According to GGA-PBE, cubic HgGa in P213 (+2% uniaxial strain parallel to [001]) has a volume of 23.2 Å^3/atom.
According to GGA-PBEsol, tetragonal Nb2O5 (niobium(V) oxide) in I4/mmm has a formation enthalpy of -2.62 eV/atom. Experimentally, Nb2O5 (phase not stated) has a formation enthalpy of -462.96 kcal/mol (298 K).
According to GGA-PBE, Ca4Se3Te in Cm has a volume of 38.2 Å^3/atom.
At the LDA level, cubic Na3OCl in Pm-3m (+2% biaxial strain parallel to (111), zero out-of-plane strain) shows a calculated energy gap of 2.15 eV.
At the PET-MAD-S 1.6 (machine-learned potential) level, hexagonal CdS (cadmium sulphide) in P63mc (at 12 GPa) shows a volume of 21.9 Å^3/atom. In experiments on CdS (F-43m) at ambient pressure, the volume is 24.81 Å³/atom (diffraction).
At the GGA-PBEsol level, orthorhombic PtRhO4 in Cmmm (-1.5% uniaxial strain parallel to [010]) shows a maximum first-shell Rh–neighbour separation r_max of 1.979 angstrom and an average transverse strain of 0.277 %.
At the PET-OMat-S (machine-learned potential) level, monoclinic PbGe3 in C2/m shows a G_Hill of 23.35 GPa, an E_VRH of 59.80 GPa, a Poisson's ratio νH in the Hill approximation of 0.281, a longitudinal wave velocity of the polycrystalline aggregate of 3.517 km/s, a transverse wave speed cT in a polycrystalline solid of 1.941 km/s and a Debye temperature ΘD from the average sound velocity of 210.9 K.
At the HSE03 level, rhombohedral TaLaBa2O6 in R-3 shows a calculated direct band gap of 5.064 eV.
At the GGA-PBEsol level, tetragonal Ga8CuSc2 in P4/mmm shows an average DOS within approximately ±0.4 eV of the Fermi level of 0.375 states/eV per atom.
According to revPBE, trigonal Mn2PCl in P3m1 (antiferromagnetic order between adjacent (11-20) planes) (remark: doubtful: it includes the strain energy of another functional's geometry) has a total energy relative to the ferromagnetically initialized calculation of 100.3 meV per Mn atom.
According to LDA, tetragonal CrBr2 (chromium(II) bromide) in P42/mnm (at 3 GPa) has a volume of 22.7 Å^3/atom.
At the GGA-PBE level, hexagonal Ba3C in P63/mcm (+1% (0001) biaxial strain) shows a volume of 49.2 Å^3/atom.